Calculated properties

## BiTeI, Si substituting for Bi in a sheet, under +0.75% of biaxial strain in its plane, 25% Si
RPBE results
remark: doubtful
ionization potential (IP): 5.1 eV

## (10-11)-oriented Cd2CaSb2 surface [P-3m1, trigonal], 7.1 Å film
DFT (PBEsol) results
average distance from each atom to its closest neighbor: 2.843 angstrom
slab thickness between the outermost nuclei: 7.108 angstrom
shortest nearest-neighbor distance: 2.750 angstrom

## Bi2Au [Fm-3m, cubic]
DFT (PBE) results
remark: doubtful
density of states within about 0.2 eV of the Fermi energy: 0.271 states/eV per atom

## LaGe2TaO8 [I-4m2, tetragonal]
DFT (PBEsol) results
GH: 65.45 GPa
VRH Young's modulus: 175.2 GPa
elastic modulus C11: 319.3 GPa
elastic modulus C12: 58.95 GPa
elastic modulus C13: 123.0 GPa
elastic modulus C33: 413.2 GPa

## (110)-oriented NiVSi surface [F-43m, cubic], 5.7 Å film
DFT (PBEsol) results
average distance from each atom to its closest neighbor: 2.293 angstrom
slab thickness between the outermost nuclei: 3.928 angstrom
shortest nearest-neighbor distance: 2.261 angstrom

## (110)-oriented Al3Cu surface [P4/mmm, tetragonal], 5.9 Å film
DFT (PBEsol) results
surface formation energy: 1.3 J m-2

## GeSiN2O [Cm], neutral N vacancy (next to 2 Ge and 1 Si), 30-atom cell
DFT (r2SCAN) results
computed width of the largest electronic gap close to EF: 1.461 eV
computed E_LUMO − E_HOMO: 0.785 eV

## Zn5Se3Te2 [Imm2]
PET-MAD-S 1.6 (machine-learned potential) results
volume: 25 Å³ per atom

## Li4NH [I41/a], (001) surface, 9.8 Å film
DFT-LDA results
surface formation energy: 1.0 J m-2

## NiCo3O6 [R3, rhombohedral]
DFT (PBE) results
density of states within about 0.4 eV of the Fermi energy: 0.455 states/eV per atom
spin polarization around the Fermi energy: 43.44 %
largest on-site spin moment: 0.797 μ_B
mixing enthalpy with respect to R-3c Ni2O3 and R-3c Co2O3: 2.111 meV per atom

## cubic perovskite TiSrO3, yttrium dopant on a strontium site, 1 in 8
DFT (PBE) results
remark: doubtful
substitution energy: -0.2 eV

## TiSSe, neutral vacant sulfur site in a sheet, 36-atom cell, from the pure elements
DFT (r2SCAN) results
remark: doubtful: it includes the strain energy of another functional's geometry
defect formation enthalpy ΔHf: 2.2 eV

## Co2PdSi6 [P-3m1, trigonal]
DFT (PBEsol) results
density of states within about 0.2 eV of the Fermi energy: 0.255 states/eV per atom

## Ta4PbCaLi4O14 [Cmmm, orthorhombic]
MACE-MPA-0 (machine-learned potential) results
Γ-point frequency of the computational cell's topmost phonon branch: 898.3 cm-1

## PdCo [R-3m, rhombohedral]
DFT (PBE) results
magnetic moment: 1.1 μB/atom
experiment: PdCo (Fm-3m): saturation moment per atom = 1.16 μB (extrapolated to 0 K and infinite field, magnetic induction)

## (001)-oriented monoclinic Li2CO3 surface, 8.4 Å film
DFT (PBE) results
remark: doubtful: it includes the strain energy of another functional's geometry
surface formation energy: 0.2 J m-2

## TiO2 [Pnma], (010) surface, 3.8 Å film
DFT (PBE) results
average distance from each atom to its closest neighbor: 1.820 angstrom
slab thickness between the outermost nuclei: 2.350 angstrom
shortest nearest-neighbor distance: 1.815 angstrom

## Al4AsSb3 [I-42m, tetragonal]
DFT (r2SCAN) results
computed width of the largest electronic gap close to EF: 1.399 eV
computed E_LUMO − E_HOMO: 1.399 eV

## ScZnAlO4 [R3m], (11-20) surface, 8.0 Å film
HSEsol results
computed Eg: 4.7 eV

## Sr2HfZrO6 [I4/m], (100) surface, 11.5 Å film
DFT (r2SCAN) results
remark: doubtful: it includes the strain energy of another functional's geometry
surface formation energy: 1.3 J m-2

## Co6ZrSi5Ge [P6mm, hexagonal]
PET-OMat-S (machine-learned potential) results
transverse elastic wave velocity in the polycrystal: 4.192 km s⁻¹
θD^el: 600.8 K

## AlGa3InSb5 [Cm, monoclinic], neutral vacant antimony site (next to 4 Ga), 30-atom cell, from the pure elements
DFT (r2SCAN) results
remark: doubtful: it includes the strain energy of another functional's geometry
defect formation enthalpy ΔHf: 3.2 eV

## Ba2Hf7O16 [R-3], neutral Hf vacancy (6-fold site), 25-atom cell, from the pure elements
optB88-vdW results
remark: doubtful: it includes the strain energy of another functional's geometry
defect formation enthalpy ΔHf: 18.8 eV

## Pt2Si [P-62m, hexagonal]
DFT (PBEsol) results
ΔEf: -0.7 eV/atom
experiment: Pt2Si (I4/mmm): formation enthalpy = -213 kJ/mol (298 K)

## rock-salt HoN
DFT (PBEsol) results
remark: not the ground state
volume: 14 Å³ per atom
experiment: volume = 14.44 Å³/atom (diffraction)

## (110)-oriented CoMoSi surface [F-43m, cubic], 9.7 Å film
DFT (PBEsol) results
remark: doubtful
density of states within about 0.2 eV of the Fermi energy: 0.596 states/eV per atom

## MoSSe [P-6m2, hexagonal], arsenic dopant on a selenium site, 1 in 8
r2SCAN+D3(BJ) results
remark: doubtful: the moment doesn't fit the electron count, so bands are partly filled on this k-mesh
M_tot per cell: 0.875 μ_B
largest on-site spin moment: 0.127 μ_B

## Pd4Si3Ge [R3]
PET-OMAD-S (machine-learned potential) results
GH: 22.35 GPa
VRH Young's modulus: 64.00 GPa
Γ-point frequency of the computational cell's topmost phonon branch: 287.1 cm-1
mixing enthalpy with respect to P213 PdSi and P213 PdGe: 7.825 meV per atom
Poisson's ratio (Hill): 0.432
polycrystalline P-wave velocity: 4.686 km s⁻¹

## HfGe3Si4O16 [P1]
DFT (r2SCAN) results
remark: doubtful
direction-averaged hole mass mh (harmonic mean): 6.085 m0

## (010)-oriented Al3CuNi2 surface [Cmmm, orthorhombic], 6.1 Å film
DFT (PBE) results
electron work function: 4.5 eV

## Mo4S4SeTe3 [P3m1, trigonal], neutral vacant sulfur site (site 2 of 4), 36-atom cell, from the pure elements
PBE+D3(BJ) results
defect formation enthalpy ΔHf: 3.7 eV

## (001)-oriented bcc Mo surface, 6.3 Å film
DFT (PBE) results
average distance from each atom to its closest neighbor: 2.608 angstrom
slab thickness between the outermost nuclei: 4.415 angstrom
shortest nearest-neighbor distance: 2.608 angstrom